DFT results

When InZnAsTe (R3m) (temperature: 300) is calculated with r²SCAN+rVV10, the lattice thermal conductivity κL in the c direction at 300 K from the phonon BTE with the r2SCAN functional is 10.56 W m-1 K-1. When Y2Te3 (Fddd) (temperature: 300) is calculated with r²SCAN+rVV10, the lattice thermal conductivity κL in the c direction at 300 K from the phonon BTE with the r2SCAN functional is 2.75 W m-1 K-1. When Ruddlesden-Popper Sr2TiO4 (I4/mmm) (temperature: 300) is calculated with r²SCAN, the lattice thermal conductivity κL in the c direction at 300 K from the phonon BTE with the r2SCAN functional is 5.06 W m-1 K-1. Measurements on Sr2TiO4 (I4/mmm) find a thermal conductivity of 2.9 W/(m K) (film, 200 nm, along c, 295 K, time-domain thermoreflectance). When Zn5Rb2As4 (Cmcm) (temperature: 300) is calculated with r²SCAN, the lattice thermal conductivity κL in the c direction at 300 K from the phonon BTE with the r2SCAN functional is 1.60 W m-1 K-1. When IrSnSe (P21/c) (temperature: 300) is calculated with r²SCAN+rVV10, the lattice thermal conductivity κL in the c direction at 300 K from the phonon BTE with the r2SCAN functional is 15.46 W m-1 K-1.